Computed values

| compound | symmetry | system | theory | ionization energy [eV] | measured |
|---|---|---|---|---|---|
| α-SnSe | No. 62 | ultrathin sheet, 1 ML | HSE06@PBE | 4.52 | SnSe (orthorhombic (GeS-type, Pnma)): ionisation energy = 4.92 eV ((100) face, XPS secondary cut-off) |